DFT results

formula & symmetry & observed & method & atomic volume [Å^3/atom] \\
\hline
Cu₂HfP₂ & P3̄m1 & - & r²SCAN & 15.2 \\
Mo₆LaS₈ & R3̄ & - & r²SCAN & 18.8 \\
C₅H₈O₅ & C2 & volume 9.06 Å³/atom (173 K, diffraction) & r2SCAN+rVV10 & 8.7 \\
Y3NbO7 & C2221 & - & r²SCAN & 13.3 \\